[r²SCAN+rVV10] Pb9TiO11 [P4]: volume = 18.1 Å³/atom
[r²SCAN+rVV10] In2WO6 [P321]: volume = 12.2 Å³/atom
[r2SCAN] Ag3B7O13Br [F-43c]: volume = 9.9 Å³/atom
[r²SCAN+rVV10] 1T'-tantalum ditelluride [C2/m], spin-restricted: volume = 26.7 Å³/atom; vs measured: TaTe2 (C2/m): volume 26.32 Å³/atom (diffraction)
[HSE06] LaCr7V6O18 [R3]: volume = 10.2 Å³/atom
[r²SCAN+rVV10] Cu2Ge2MoTe5 [P1]: volume = 26.0 Å³/atom
[r²SCAN+rVV10] BiCu4O4 [P1]: volume = 12.6 Å³/atom
[r2SCAN] Sr9LaNi5O20 [I4]: volume = 12.7 Å³/atom
[r2SCAN] Nb2CN [R-3m]: volume = 11.0 Å³/atom
[r²SCAN+U] ZnMoO3 [C2/c]: volume = 11.2 Å³/atom
[PBEsol] ScFeAl [Imma]: volume = 15.3 Å³/atom
[r2SCAN] Ba4CuO4 [R-3m]: volume = 24.5 Å³/atom
[r2SCAN] Mn3Zn2Ge5 [Cmcm]: volume = 17.5 Å³/atom
[r2SCAN] Cu2Mg2O3 [I41/amd]: volume = 12.6 Å³/atom
[r²SCAN+rVV10] AgNbSiS4 [Amm2]: volume = 19.1 Å³/atom
[r2SCAN] ScNi2Pd4 [P21/m]: volume = 14.2 Å³/atom
[r2SCAN] Ruddlesden-Popper Sr3Cr2O7: volume = 12.1 Å³/atom
[r²SCAN+rVV10] Zr(HPO4)F2 [C2/m]: volume = 13.4 Å³/atom
[r²SCAN+rVV10] VMo2S6 [Cmcm]: volume = 17.6 Å³/atom
[r²SCAN+rVV10] IrO(OH) [Pmn21]: volume = 8.4 Å³/atom
[r2SCAN] CaCuZnMnSe4 [P3m1]: volume = 23.4 Å³/atom
[PBEsol] BaCoPd4 [P-6m2]: volume = 18.2 Å³/atom
[r2SCAN] YGa3N4 [Pmn21]: volume = 12.0 Å³/atom
[r2SCAN] Li2BeO2 [Ibam]: volume = 7.8 Å³/atom
[r2SCAN] GdGaO2 [R-3m]: volume = 17.4 Å³/atom
[PBEsol] Ti2FeNiPbSb [R3m]: volume = 17.3 Å³/atom
[r²SCAN+rVV10] ZnBe2S3 [Cc]: volume = 15.9 Å³/atom
[r2SCAN] LaCrCoSi2 [P4/nmm]: volume = 17.4 Å³/atom
[r2SCAN] MgCo3Zn2 [P3m1]: volume = 13.3 Å³/atom
[r2SCAN] Gd2MoO5 [C2/m]: volume = 13.6 Å³/atom
[r2SCAN] SrGa2Sn3 [Cmcm]: volume = 28.7 Å³/atom
[r²SCAN+rVV10] Mg7Be2(CN2)9 [P-3], spin-restricted: volume = 10.7 Å³/atom